Simulation summary

[PET-OMat-S (machine-learned potential)] silver chromium manganese selenide AgCr₄MnSe₈ (space group F4̄3m, cubic), (001) in-plane biaxial strain of -1.6%: average volume per atom = 21 Å³ per atom
[HSE06+D3(BJ)] C₁₀H₁₀Cl₄N₂Pt (space group C2/m, monoclinic), under 3 GPa: average volume per atom = 10 Å³ per atom [measured: C10H10Cl4N2Pt (C2/m) at ambient pressure: volume 11.74 Å³/atom (173 K, diffraction)]
[PBEsol] InS (space group Pnnm), +3% uniaxial strain along [100] (remark: doubtful: it relaxed to a cell whose proportions differ from the given one's by over 8%): average volume per atom = 23 Å³ per atom [measured: unstrained InS (Pnnm): volume 23.29 Å³/atom (diffraction)]
[r2SCAN] BaHfTa2O8 (space group P-3m1): electron band mass = 0.98 mₑ
[r2SCAN+rVV10] MgCdMo2O8 (space group P2) (remark: doubtful): hole eff. mass (directional harmonic avg.) = 3.209 mₑ
[r2SCAN] ScGaB2O6 (space group R-3): electron band mass = 1.84 mₑ
[LDA] PtS2O6F2 (space group P-3): average volume per atom = 12 Å³ per atom
[EAM (force field)] intermetallic Ti₆MoFe (space group I4/mmm, tetragonal): bulk elastic modulus = 128 GPa
[HSE06] Na₂Ta₂Se₃S (space group P3m1, trigonal), (0001) in-plane biaxial strain of +2%, no out-of-plane cell relaxation: calculated VBM–CBM gap = 0.9 eV
[DD-RSH-CAM] LaFBr₂ (space group R3m, rhombohedral), lattice parameters set to LaFI₂ values: calculated VBM–CBM gap = 6.9 eV
[r2SCAN] intermetallic Fe₄Pt₃Mn (space group Pmmm, orthorhombic): density of states within about 0.2 eV of the Fermi energy = 0.567 states/eV per atom, DOS spin polarization near EF = -46.68 %, isotropic shear modulus μ (Hill approximation) = 60.63 GPa, Hill-averaged Young's modulus = 163.9 GPa, max. atomic spin moment ms = 3.879 Bohr magnetons, ν_VRH = 0.352
[r2SCAN] HfSi₂O₆ (space group C222, orthorhombic), under 20 GPa: electron band mass = 0.83 mₑ
[LDA] TiOBr (titanium(III) oxybromide) (space group Pmmn, orthorhombic) (remark: doubtful: it includes the strain energy of another functional's geometry): formation energy per atom = -2.5 eV/atom
[HSE06+D3] β-acetonitrile (ethanenitrile), under 6 GPa: lattice constant a = 5.370 Å, lattice constant b = 4.819 Å, c = 7.109 Å, crystal density = 1.482 g/cc, mean nearest-neighbor separation = 1.109 Å, distance from nitrogen to the closest atom in its first coordination shell = 1.153 Å [measured: C2H3N (Cmc21): a = 6.187, b = 5.282, c = 7.887 Å (206 K, diffraction, on the paper's own axes)]
[r2SCAN] lanthanum iron carbide LaFe₂C₂ (space group I4/mmm, tetragonal): average volume per atom = 12 Å³ per atom
[HSE06] Ba3Sr2CaPd3Ag3 (space group C2), -2% biaxial strain in the (100) plane: calculated VBM–CBM gap = 0.0 eV
[r2SCAN] hafnium tin sulfide HfSn₂S₆, 2D form, biaxially strained in plane by +2.4%: E_strained − E_unstrained = 12.46 meV/atom, average in-plane stress (tensile positive) = 2.091 N/m
[r2SCAN+D3(BJ)] normal spinel magnesium aluminium oxide (remark: doubtful: the k-mesh, or the interpolation on it, may be too coarse): absorption edge at α = 10 μm⁻¹ = 6.601 eV
[PBEsol] intermetallic Pd₃Au₃In₂ (space group Pmmm, orthorhombic), uniaxial strain ε = -1.5% along [001]: E_strained − E_unstrained = 0.757 meV/atom, uniaxial stress (tension positive) = -0.924 GPa
[SevenNet-l3i5 (machine-learned potential)] Ba₃Fe₂GeO₉ (space group P3̄m1, trigonal): bulk elastic modulus = 118 GPa
[HSE06] Li2SnI4 (space group P1), P1 order with 62% unlike pairs (remark: doubtful: it includes the strain energy of another functional's geometry): energy relative to the ordered C2/m structure = -2.894 meV/atom
[PBEsol] Sn₂Si₅C (space group I4̄, tetragonal), (001) in-plane biaxial strain of +2.4%: E_strained − E_unstrained = 9.342 meV/atom, average in-plane stress (σxx + σyy)/2 (tensile > 0) = 3.016 GPa
[r2SCAN] intermetallic FePt₂Pd₆ (space group C2/m, monoclinic): density of states within about 0.2 eV of the Fermi energy = 0.894 states/eV per atom, DOS spin polarization near EF = -24.04 %, max. atomic spin moment ms = 3.610 Bohr magnetons
[PBEsol+DMFT] intermetallic TiCoNi₂ (space group P4/mmm, tetragonal), (001) in-plane biaxial strain of +2%, no out-of-plane cell relaxation: largest long-lived d-shell local moment in the paramagnetic state = 0.355 Bohr magnetons, largest equal-time local magnetic moment of any d shell = 1.616 Bohr magnetons, QP mass enhancement = 1.601